Q: What does PBEsol give for rhombohedral ZnNaCl3 (R-3) (in the NaMnCl3 lattice) (remark: without LO-TO splitting)?
A: The highest zone-center phonon frequency is 247 cm-1.

Task: estimate the PBEsol result for full-Heusler AlFeCo2 (under uniaxial strain of -2.4% in the [001] direction) (remark: without LO-TO splitting).
Answer: highest zone-center phonon frequency 370 cm-1

Measurements on TiO2 (P42/mnm) find a highest zone-centre phonon of 826 cm⁻¹ (rutile, Raman).
Q: What does r²SCAN give for rutile (titanium dioxide) (remark: without LO-TO splitting)?
A: The highest zone-center phonon frequency is 812 cm-1.

Q: What does MACE-MPA-0 (machine-learned potential) give for orthorhombic NiMo (Pmma) (remark: without LO-TO splitting)?
A: The highest zone-center phonon frequency is 201 cm-1.

Task: estimate the PET-OMAD-S (machine-learned potential) result for WRh2Al (P4/mmm) (remark: without LO-TO splitting).
Answer: highest zone-center phonon frequency 336 cm-1

Q: What does PBEsol give for Ru2Al3 (I4/mmm) (remark: without LO-TO splitting)?
A: The highest zone-center phonon frequency is 408 cm-1.

Task: estimate the PBEsol result for Ga3P2As (Pmn21) (remark: without LO-TO splitting).
Answer: highest zone-center phonon frequency 378 cm-1

Task: estimate the HSE06 result for Be2CuAlTe4 (I-42m) (remark: without LO-TO splitting).
Answer: highest zone-center phonon frequency 477 cm-1